Q: What does r²SCAN give for a neutral Ni-on-Co antisite (site 1 of 3) in La2Co3NiSi4 in P-4m2 (30-atom cell, from the pure elements)?
A: The defect formation energy is -0.39 eV.

Q: What does HSE06+D3(BJ) give for monoclinic SnS2 (tin(IV) sulfide) in No. 12?
A: The computed widest gap near the Fermi level is 3.059 eV and the computed gap between filled and empty levels is 3.059 eV.
Experiment gives SnS2 (2H polytype, hexagonal layered, P-3m1) a band gap of 2.25 eV (single crystal, 300 K, FTIR optical absorption).